Simulation summary

With DD-r2SCANH, we obtain for Fr2S3 [#36] a calculated band gap of 3.5 eV.
Calculations on CsRbAu2H6 [I-4m2] with r2SCAN+D3(BJ) yield a calculated band gap of 2.8 eV.
With AK13, we obtain for SiGe3 [R3m] a calculated band gap of 1.2 eV.
Calculations on As2Cl2O6Ti [#147] with evGW0@PBEsol yield a calculated band gap of 6.5 eV.
With HSEsol+SOC, we obtain for Ag3InSr2 [#8] (3 GPa) a calculated band gap of 0.0 eV.
Calculations on HfSe4Sn [#164] (m/n superlattice, m = 2, n = 2) with HSE06+D3(BJ) yield a calculated band gap of 1.2 eV.
Calculations on Pb7Sn3 [C2/m] with HSE06 yield a calculated band gap of 0.0 eV.
Calculations on CaMo2O8Pb [#82] with HSE06 yield a calculated band gap of 3.9 eV.
Calculations on SnMoS3Te [P3m1] with HSE06 (remark: doubtful) yield a calculated band gap of 0.2 eV.
Calculations on Ag2BaSnZn [#44] with HSEsol yield a calculated band gap of 0.0 eV.
Calculations on barium triselenide [#113] (0.5 GPa) with HSE06 yield a calculated band gap of 1.9 eV. Measurements on BaSe3 (P-421m) at ambient pressure find a band gap of 1.6 eV (powder, optical absorption edge).
With LDA, we obtain for AgBaS2SeY [#63] a calculated band gap of 1.4 eV.
Calculations on Ga2Mg2S3Te2 [#164] with r2SCAN+D3(BJ) yield a calculated band gap of 1.6 eV.
With HSE06, we obtain for Al2AsGa3Sb4 [#44] a calculated band gap of 1.0 eV.
Calculations on Br5ClIn2Tl2 [#1] with HSE06 yield a calculated band gap of 1.9 eV.
With PBEsol, we obtain for Cu2GaLuS4 [#82] a calculated band gap of 1.4 eV.
With HSE06, we obtain for silver(II) sulfate [#82] a calculated band gap of 0.0 eV.
Calculations on C2CdNiO6 [#148] (-1% (0001) biaxial strain) with PBEsol+DMFT yield a calculated band gap of 4.8 eV.
Calculations on AlGa3N2PAs [Cm] with HSE06 yield a calculated band gap of 0.0 eV.
With rSCAN, we obtain for roquesite (copper indium sulfide) a calculated band gap of 0.3 eV. When it is measured, the band gap is 1.5 eV (chalcopyrite, 298 K).
Calculations on PdSiY2 [#38] with WC (remark: doubtful: the cell isn't fully relaxed) yield a calculated band gap of 0.0 eV.
Calculations on Cd3MgSeTe3 [#25] (ε = +2% along [010], all other strain components zero) with HSE06 yield a calculated band gap of 1.7 eV.
With PBEsol, we obtain for AlBN2 [#115] (-0.75% (110) biaxial strain) a calculated band gap of 2.9 eV.
Calculations on ILi2O6Y [#148] with HSE06 yield a calculated band gap of 4.9 eV.
With HSE06+D3(BJ), we obtain for GaIn5Se6 [#8] a calculated band gap of 1.4 eV.
Calculations on Y4In3GaSe2 [Pm] (+2.4% uniaxial strain along [010]) with WC yield a calculated band gap of 0.0 eV.
With PBEsol, we obtain for tin(II) sulfide [#225] (lattice fixed to that of ZnS) a calculated band gap of 0.0 eV. As measured, unstrained SnS (orthorhombic (GeS-type, Pnma)) has a band gap of 1.16 eV (single crystal, 20 K, x-polarised optical absorption).
Calculations on Li2AlIrO4 [P2/m] with HSE06 yield a calculated band gap of 3.4 eV.
Calculations on AuCu [#141] with LDA yield a calculated band gap of 0.0 eV.
With PBEsol, we obtain for Mg4S2Se2TeZn [#8] a calculated band gap of 1.6 eV.
Calculations on CuInZr4 [#123] with HSE06 yield a calculated band gap of 0.0 eV.
Calculations on CdHgMgS3 [#8] with r2SCAN yield a calculated band gap of 1.5 eV.